Computed values

Na3Sr3AsSb2 (P-62m) was studied in WC, where its calculated band-gap energy equals 1.00 eV.
Experimentally, BiNbO4 (phase not stated) has a band gap of 3.5 eV. BiNbO4 (C2/c) was studied in HSE06, where its calculated band-gap energy equals 3.71 eV.
Experiment gives Cu3SbSe4 (I-42m) a thermal conductivity of 3 W/(m K) and a thermal conductivity of 3.11 W/(m K) (polycrystal, 300 K, laser flash). famatinite-type Cu3SbSe4 was studied in PBEsol, where its lowest zone-centre optic mode frequency (negative when imaginary) equals 58.65 cm-1, its mean κ_lat (T = 300 K) equals 4.934 W/m·K, its lattice thermal conductivity κ⊥ (normal to c) at room temperature equals 5.162 W/m·K, its phonon thermal conductivity along the c-axis at room temperature equals 4.479 W/m·K and its mean κ_lat of the monoisotopic crystal at room temperature equals 4.983 W/m·K.
Hg2SiGeP4 (I-4) was studied in HSE06, where its volume equals 21.7 Å³/atom.
SrPdBi2O6 (R3) was studied in r2SCAN, where its lowest zone-centre optic mode frequency (negative when imaginary) equals 58.99 cm-1, its mean electronic dielectric constant ε∞ equals 6.958 and its n_avg (long-wavelength limit, mean over directions) equals 2.638.
Within HISS+SOC, Na3AgO2 (Ibam) is found to have a calculated band-gap energy of 2.89 eV.
scheelite-type strontium molybdate (I4_1/a) ((100)-plane biaxial strain: +4.5%, cell clamped out of plane) was studied in vdW-DF2, where its calculated minimum direct energy gap equals 3.765 eV.
MnFeAl (Fmm2) was studied in r2SCAN (remark: doubtful: it relaxed to a cell whose proportions differ from the given one's by over 8%), where its net magnetization equals 0.04 μB per atom.
HfFeS2 (P-31m) was studied in PET-OMat-S (machine-learned potential) (remark: not the ground state), where its formation energy equals -0.83 eV/atom.
Zr4NiSi (I422) was studied in PBEsol (remark: without LO-TO splitting), where its ω_max(Γ) equals 344 cm-1.
Pd3AlGa2O6 (C2/m) was studied in RPA@r²SCAN, where its formation energy equals -1.71 eV/atom.
ordered GeS0.5Se0.5 (I-42d) was studied in r²SCAN+rVV10, where its volume equals 24.7 Å³/atom.
CaZn2WO6 (R3) was studied in r²SCAN+D3(BJ), where its calculated band-gap energy equals 3.27 eV.
Within r2SCAN, Sr5BaO6 (C2/m) is found to have a calculated band-gap energy of 3.44 eV.
Ca3Sb2S4Te2 (R-3m) (+1.5% (0001) biaxial strain) was studied in HSE06+D3(BJ), where its calculated minimum direct energy gap equals 1.237 eV, its E_strain equals 3.624 meV per atom and its mean in-plane stress σ∥ (positive = tensile) equals 1.535 GPa.
Within HSE06, Ag2B2Te3Se (C2) is found to have a mean bond length at the Te site for 2-fold coordination of 2.295 Å.
Ga2AlNP2 (Imm2) (pressurized to 2 GPa) was studied in r2SCAN, where its longest P bond length in the first coordination shell equals 2.310 Å and its volume change equals -1.713 %.
Within PET-MAD-S 1.6 (machine-learned potential), Mo6GaSi (Pm-3) is found to have a volume of 14.9 Å³/atom.
In experiments on PdSb2 (Pa-3), the volume is 22.45 Å³/atom (diffraction). palladium diantimonide (Pnnm) was studied in PBEsol, where its volume equals 23.4 Å³/atom.
YZn2Al2 (I4/mmm) was studied in PBEsol, where its basal-plane ρλ equals 15.93 10⁻¹⁶ Ω m², its bulk resistivity × MFP, c direction equals 24.77 10⁻¹⁶ Ω m², its isotropic Poisson ratio (VRH) equals 0.242, its vL (polycrystal) equals 5.666 km s⁻¹, its transverse wave speed cT in a polycrystalline solid equals 3.307 km s⁻¹ and its ΘD (elastic) equals 417.9 K.
SrAu2Sn2 (I4/mmm) was studied in MACE-MPA-0 (machine-learned potential), where its formation energy equals -0.53 eV/atom.
Experiment gives unstrained Ta2O5 (phase not stated) a band gap of 4.0 eV (approximate). Within LDA, tantalum pentoxide (Cmmm) ([100], [010] shear strain component = +5.4%) is found to have a calculated band-gap energy of 2.20 eV.
Ta2NbSi (Ama2) (+0.5% biaxial strain in the (010) plane) was studied in r²SCAN+rVV10, where its volume equals 16.5 Å³/atom.
Within r²SCAN+rVV10, Y4RuNi (I422) is found to have a volume of 23.8 Å³/atom.
Within WC, Ni2AgZn (Fm-3m) (pressurized to 16 GPa) is found to have a D(E) averaged from about 0.2 eV below to about 0.2 eV above EF of 0.315 states/eV per atom.
Within r²SCAN+rVV10, SnMoS4 (Cm) (+3% (100) biaxial strain) (remark: doubtful: this method may have relaxed the cell to another structure than the given one) is found to have a lowest zone-centre optic mode frequency (negative when imaginary) of 64.00 cm-1.
Within PET-MAD-S 1.6 (machine-learned potential), Na2CdZnF6 (Fm-3m) is found to have a formation energy of -2.61 eV/atom.
Within r2SCAN, La2Pd2SiAs (P-6m2) is found to have a D(E) averaged from about 0.2 eV below to about 0.2 eV above EF of 0.489 states/eV per atom, an intraband plasma frequency ωp (isotropic average) of 3.118 eV, a basal-plane Drude plasma energy ħω_p of 3.784 eV, a c-axis Drude plasma frequency of 0.733 eV, a product of resistivity and electron mean free path, averaged over directions of 27.85 10⁻¹⁶ Ω m² and a basal-plane ρλ of 18.92 10⁻¹⁶ Ω m².
Pd2PtCu (P4/mmm) was studied in PBEsol, where its volume equals 13.9 Å³/atom.
Measurements on unstrained HgO (Pnma) find a band gap of 1.9 eV (powder). montroydite (mercuric oxide) (Pnma) ((001)-plane biaxial strain: +2%, cell clamped out of plane) was studied in HISS, where its calculated band-gap energy equals 3.24 eV.
BaPdAs (P-6m2) was studied in r²SCAN-L, where its formation energy equals -1.02 eV/atom.
Within r2SCAN, CaZrBi2 (R-3m) (-1.2% uniaxial deformation along [1-100]) (remark: without LO-TO splitting) is found to have an ω_max(Γ) of 181 cm-1.